Simulation summary

DFT-LDA predicts that MgIn2GeN4 in Pm has a calculated VBM–CBM gap of 0.34 eV.

DFT-LDA predicts that kotulskite (PdTe) in P63/mmc (-1.5% uniaxial strain along [0001]) has a calculated VBM–CBM gap of 0.00 eV. Experiment gives unstrained PdTe (P63/mmc) a band gap of 0 eV (a metal, no gap).

GGA-PBEsol predicts that SrCu2Se2 in I4/mmm has an incompressibility of 70 GPa.

GGA-PBEsol gives Ga4NAs2Sb in I-42m (P = 0.5 GPa) a lowest zone-center optical phonon frequency (negative if imaginary) of 74.23 1/cm.